Simulation summary

| compound | symmetry | system | experiment | method | result |
|---|---|---|---|---|---|
| Sr₂Au₂Sn | Immm, no. 71 | - | - | r2SCAN+rVV10 | density 8.49 g/cm^3; energy above the convex hull of competing phases 12 meV per atom; cohesive energy Ec 3.79 eV/atom; density of states at the Fermi energy 0.25 per eV per atom |
| Ti₃Pt₂Zn | P3̄m1, no. 164 | (0001)-oriented surface | - | r²SCAN | γ_surf 1.7 J/m^2 |
| orthorhombic bismuth manganite | - | double counting: following, kelvin: 600 | BiMnO3 (monoclinic distorted perovskite, C2/c): band gap = 0.9 eV (powder, soft X-ray emission and absorption) | PBEsol+DMFT at 600 K, paramagnetic | paramagnetic DMFT band gap 0.0 eV; largest long-lived local moment along one axis in paramagnetic DMFT 3.89 Bohr magnetons; maximum DMFT instantaneous local moment √⟨m_z²⟩ 4.01 Bohr magnetons |
| titanyl sulfate | Pnma, no. 62 | - | - | r2SCAN+rVV10 | total magnetic moment per atom 0.0 μ_B/atom |